Simulation summary

Within PBEsol, LiAgIn2S4 [#82] is found to have an enthalpy of formation of -0.70 eV atom⁻¹.
HfZr3Se8 [#164] (under biaxial strain of +1.5% in the (0001) plane) was studied in PBE+D3(BJ), where its strain perpendicular to the (0001) plane equals -0.608 %.
Within PET-MAD-S 1.6 (machine-learned potential), AgCuSn2 [#25] is found to have a volume of 21.2 Å³ per atom.
ZnAl2 [#164] was studied in PBE (remark: doubtful: the k-mesh, or the interpolation on it, may be too coarse; without LO-TO splitting), where its top zone-centre optical mode equals 265 cm-1.
Within PBE, BiCu [#194] (remark: doubtful) is found to have an ωp ∥ c of 8.004 eV.
Within PBEsol, VNiZn [#44] (with the lattice vectors of VNiAg) is found to have a nearest-neighbor distance averaged over all atoms of 2.597 Å and an avg. NN distance at the Zn site (12 neighbors) of 2.659 Å.
Within PBE+U, BaSr2Cr3O9 [#1] is found to have a volume of 13.0 Å³ per atom.
TaNbN2 [#150] was studied in PBEsol, where its cell length a equals 5.183 Å, its c-axis lattice parameter equals 5.786 Å, its mass density equals 11.17 g/cm³ and its nearest-neighbor distance averaged over all atoms equals 2.074 Å.
Pt2TaSi [#26] was studied in PBE, where its mass density equals 15.59 g/cm³, its nearest-neighbor distance averaged over all atoms equals 2.531 Å, its cell length a equals 4.504 Å, its length of lattice vector b equals 5.050 Å, its c-axis lattice parameter equals 5.612 Å and its avg. NN distance at the Ta site (8 neighbors) equals 2.821 Å.
Within rev-vdW-DF2, WTiMo2S8 [#187] is found to have a N(E) within ~0.4 eV of EF of 0.151 states/eV per atom.
Within SevenNet-l3i5 (machine-learned potential), BST50 [#38] is found to have an enthalpy of formation of -3.11 eV atom⁻¹.
Cu7In3 [#5] was studied in PBE, where its enthalpy of formation equals 0.07 eV atom⁻¹. Measurements on Cu7In3 (δ, P-1) find a formation enthalpy of -85 kJ/mol.
GaAl5N3As3 [P3m1] was studied in PBEsol, where its volume equals 15.9 Å³ per atom.
Within SevenNet-0 (machine-learned potential), TiCo4Al8 [#139] (remark: without LO-TO splitting) is found to have a top zone-centre optical mode of 400 cm-1.
CoNi3Si8 [#65] (uniaxial strain ε = -1% along [001]) was studied in PBE, where its distance from silicon to the furthest atom in its first coordination sphere equals 2.727 Å and its mean ε_trans equals 0.298 %.
Within LDA, wurtzite SiGe [#186] (remark: without LO-TO splitting) is found to have a top zone-centre optical mode of 413 cm-1. In experiments on Si0.5Ge0.5 (diamond-type random alloy, Fd-3m), the highest zone-centre phonon is 490 cm⁻¹ (film, 300 K, Raman scattering).
Within LDA, PbZn4S5 [#119] is found to have a calculated band gap Eg of 0.97 eV.
Within SevenNet-0 (machine-learned potential), LaZrFe4Si4 [C2/m] (remark: without LO-TO splitting) is found to have a top zone-centre optical mode of 425 cm-1.
Zn6Sb3BrCl2 [#157] was studied in PBE+D3(BJ), where its N(E) within ~0.4 eV of EF equals 0.164 states/eV per atom.
chalcopyrite magnesium silicon phosphide [#122] (uniaxial strain ε = +0.8% along [001]) was studied in HSE06@PBE, where its calculated band gap Eg equals 1.98 eV. In the lab, unstrained MgSiP2 (I-42d) shows a band gap of 2.2 eV.
Within PBEsol, In2AuSb3 [#164] is found to have a cell length a of 4.216 Å, a c-axis lattice parameter of 10.13 Å, a mass density of 8.433 g/cm³ and a nearest-neighbor distance averaged over all atoms of 2.886 Å.
ScNbGa2 [#47] was studied in PBEsol, where its cell length a equals 2.936 Å, its length of lattice vector b equals 3.932 Å, its c-axis lattice parameter equals 5.833 Å, its mass density equals 6.839 g/cm³ and its nearest-neighbor distance averaged over all atoms equals 2.808 Å.
ZrMoCSi [#160] was studied in LDA (remark: doubtful: it includes the strain energy of another functional's geometry), where its enthalpy of formation equals -0.44 eV atom⁻¹.
TaNb2C3 [#71] (strained +4.5% in shear between [010] and [100]) was studied in PBE, where its calculated band gap Eg equals 0.00 eV.
Si4GeSn3 [#8] was studied in LDA (remark: doubtful: it includes the strain energy of another functional's geometry), where its enthalpy of formation equals 0.14 eV atom⁻¹.
Within PBEsol+D3(BJ), Au3Cu [Pm-3m] (+0.5% biaxial strain in the (001) plane) is found to have a volume of 15.4 Å³ per atom. Measurements on unstrained Au3Cu (Pm-3m) find a volume of 15.76 Å³/atom (diffraction).
Within r2SCAN, TaNbSi2 [#166] (at 8 GPa) is found to have a (V − V0)/V0 of -4.441 %.
double perovskite Ba2CaTeO6 was studied in PBEsol, where its Poisson's ratio (Voigt–Reuss–Hill average) equals 0.248, its longitudinal wave speed cL in a polycrystal equals 5.891 km s⁻¹, its S-wave velocity of the polycrystalline material equals 3.410 km s⁻¹ and its Debye temperature from elastic constants equals 458.9 K.
Within PBE, antiperovskite Fe3RhN (under biaxial strain of +0.5% in the (001) plane) is found to have a highest spin magnetic moment among all atomic sites of 2.527 μB, a total energy per atom referenced to zero strain of 0.561 meV/atom and a direction-averaged in-plane stress σip (positive for tension) of 1.662 GPa.
Within PBEsol, CdZnS2 [#115] (at 3 GPa) (remark: without LO-TO splitting) is found to have a top zone-centre optical mode of 323 cm-1.
ZrTiO4 [P-4m2] was studied in WC, where its enthalpy of formation equals -3.32 eV atom⁻¹. In experiments on ZrTiO4 (Pbcn), the formation enthalpy is -2024.1 kJ/mol (298 K).
Ag2CO3 [P21/m] (-2.4% uniaxial strain along [010]) was studied in GW (G0W0 from PBE), where its calculated Eg^dir equals 2.549 eV.